Calculated properties

Ti2K6O7 (space group No. 14) | DFT-HSE06 | computed lowest direct bandgap 4.96 eV | ρ 2.53 g cm⁻³ | formation energy ΔE_cp relative to the most competing phases -8 meV atom⁻¹
BiAlB2O6 (space group No. 5) | DFT-r2SCAN | ρ 4.35 g cm⁻³ | formation energy ΔE_cp relative to the most competing phases 26 meV atom⁻¹ | atomization energy per atom 5.99 eV per atom
AlAg2BS4 (space group No. 82) | DFT-r2SCAN | ion-clamped dielectric constant (r²SCAN) 6.06
(21-31)-oriented Ir3Mg13 surface (space group No. 167) | DFT-r2SCAN | surface energy σ 1.01 J m-2
FeB2 (space group No. 62) | Boltzmann equation in r2SCAN | fractional contribution of intermode tunnelling to κ_ph at T = 300 K from the phonon Boltzmann equation in r2SCAN 0.40 % | r2SCAN Boltzmann-transport lattice thermal conductivity anisotropy (highest/lowest direction) at 300 K 1.13 | minimum over directions of the lattice thermal conductivity κ_l at 300 K from r2SCAN Boltzmann transport 50.58 W/mK | ⟨Γ/ω⟩ (phonon BTE, r2SCAN, 300 K) 0.41 % | average lattice thermal conductivity at 300 K (r2SCAN) 53.1 W/mK
(0 1 1)-oriented AlYC surface (space group No. 63) | r2SCAN+rVV10 | E_vac − E_F 3.23 eV
(1 1 1)-oriented Al8Mn4Ca surface (space group No. 139) | DFT-r2SCAN | surface energy σ 1.42 J m-2
orthorhombic RuB2 | DFT-r2SCAN | G-modulus 181 GPa | tensile modulus 451 GPa [observed: Young's modulus 366 GPa (polycrystal, nanoindentation)]
Ac5GeTe4 (space group No. 87) | r2SCAN+rVV10, for the best-conducting or the mean polarisation | lowest plasmon energy (best-conducting or mean polarization) 1.38 eV
rock-salt TaC (space group Fm-3m) | Eliashberg theory (on r2SCAN's linear response, with PBEsol's spin-orbit correction) | clean-limit coherence length (r2SCAN, with any SOC correction) 54 nm | product λ⟨ω²⟩ of EPC constant and mean square phonon frequency in r2SCAN, with any SOC correction 1249 meV² | electron-phonon-coupling-weighted log-average phonon energy 19.5 meV
BiO5P (space group No. 19), temperature: 300, mass of: Bi, mass: 121.8 | Boltzmann equation in r2SCAN, with Bi's mass set to 121.8 | off-diagonal share of the phonon thermal conductivity at 300 K from r2SCAN Boltzmann transport with one atomic species assigned a different mass 6.22 % | four-phonon contribution to the total scattering rate of heat-carrying phonons at 300 K with one element's mass modified (BTE, r2SCAN) 11.3 % | κ-weighted median phonon MFP at 300 K with mass substitution on one element (Boltzmann transport, r2SCAN meta-GGA) 39.1 nm | κ_L along a at 300 K (BTE, r2SCAN, one element's mass modified) 5.01 W/mK | b-axis lattice thermal conductivity at 300 K (BTE, r2SCAN) with the atomic mass of one element changed 2.92 W/mK | κ_L along c at 300 K (r2SCAN BTE, mass of one atomic species changed) 3.69 W/mK
PbAu3O6 (space group R-3) | DFT-HSE06 | computed lowest direct bandgap 0.67 eV
Ag2GaAlSe4 (space group I-4) | AMSET without the carriers' screening of phonons (r2SCAN's bands fitted to HSE06's, with spin-orbit coupling) | relative contribution of polar optical phonons to electron scattering in the pure crystal at 600 K 94 % | AMSET n-type PF_best/PF_worst at 600 K and the optimal doping for the best axis 1.0 | maximum n-type power factor along the best axis at 600 K (AMSET) 4.8 μW/(cm K²) | electrical conductivity at an electron concentration of 10¹⁹ cm⁻³ and 600 K (AMSET) 174 S/cm | electron mobility at n = 10¹⁹ cm⁻³ and 600 K (AMSET) 109 cm2/V·s
La2SiP (space group Cmcm), temperature: 300, mass of: La, mass: 30.0 | Boltzmann equation in r2SCAN, with La's mass set to 30 (remark: without scattering by electrons; metallic, and in good metals electrons carry most of the heat; the lattice part leaves out scattering by electrons, so may be too high) | average lattice thermal conductivity at 300 K (BTE, r2SCAN) with the atomic mass of one element changed 18.03 W/mK | lattice thermal conductivity along the most conductive direction at 300 K (BTE, r2SCAN, atomic mass of one element changed) 24.29 W/mK | smallest principal component of the lattice thermal conductivity tensor at 300 K from the Boltzmann transport equation with r²SCAN and a modified mass for one element 6.03 W/mK | κ_L,max/κ_L,min at 300 K (r²SCAN, BTE, mass of one element modified) 4.03 | direction-averaged κ_L at 300 K without isotope scattering (r2SCAN phonon BTE, modified atomic mass for one element) 18.16 W/mK | κ_L along a at 300 K (BTE, r2SCAN, one element's mass modified) 24.29 W/mK
CsSb2S4 (space group No. 2) | r2SCAN+rVV10 with independent particles and HSE06's gap, where absorption reaches 1 per μm (remark: by direct transitions alone, 0.51 eV above the indirect gap) | photon energy at which the absorption coefficient reaches 1 μm⁻¹ 2.43 eV
Ni2Gd2Cl (space group No. 194), temperature: 300 | Boltzmann equation in r2SCAN+rVV10 (remark: without scattering by electrons or spins; metallic, and in good metals electrons carry most of the heat; the lattice part leaves out scattering by electrons, so may be too high) | directionally averaged lattice thermal conductivity κ_L at 300 K from the r2SCAN phonon BTE 1.62 W/mK | minimum over directions of the lattice thermal conductivity κ_l at 300 K from r2SCAN Boltzmann transport 0.59 W/mK | r2SCAN Boltzmann-transport lattice thermal conductivity anisotropy (highest/lowest direction) at 300 K 3.62
Cu2CaAs2 (space group No. 139) | DFT-r2SCAN | ρ 5.91 g cm⁻³ | formation energy ΔE_cp relative to the most competing phases 28 meV atom⁻¹ | atomization energy per atom 3.68 eV per atom | N(E_F) 0.34 per eV per atom
Zn2InCr3S8 (space group R-3m) | DFT-r2SCAN | net spin moment 0.00 μ_B/atom
CdAg2SiTe3S (space group No. 8), gap: own, wavelength: 589, thickness: 500 | r2SCAN with independent particles and HSEsol's gap | polarization-dependent absorption edge shift 0.46 eV | α(589 nm) 7.05 per μm | photovoltaic efficiency limit for an absorber thickness of 500 nm 25.8 % | independent-particle electronic dielectric constant 8.07
PdRb2Cl3F (space group No. 38) | optB86b-vdW | net spin moment 0.00 μ_B/atom
Ruddlesden-Popper PbBa2O4 | DFT-HSE06 | high-frequency relative permittivity 4.28 | min. optical phonon freq. (Γ point) 68 1/cm | maximum zone-center phonon frequency with LO-TO splitting 630 1/cm
(0 1 1)-oriented HgNdCsTe3 surface (space group No. 63) | r2SCAN+rVV10 | surface energy σ 0.38 J m-2
NiSn(BO3)2 (space group R-3), (11-26) surface | r2SCAN+U | surface energy σ 1.29 J m-2
Sc4TaRu5 (space group P4/mmm) | the Boltzmann equation for a metal (r2SCAN, scaled by Ziman's formula, with PBEsol's spin-orbit correction) | phonon-limited resistivity at 77 K from the Ziman formula (r2SCAN, including any spin-orbit correction) 1.03 μΩ cm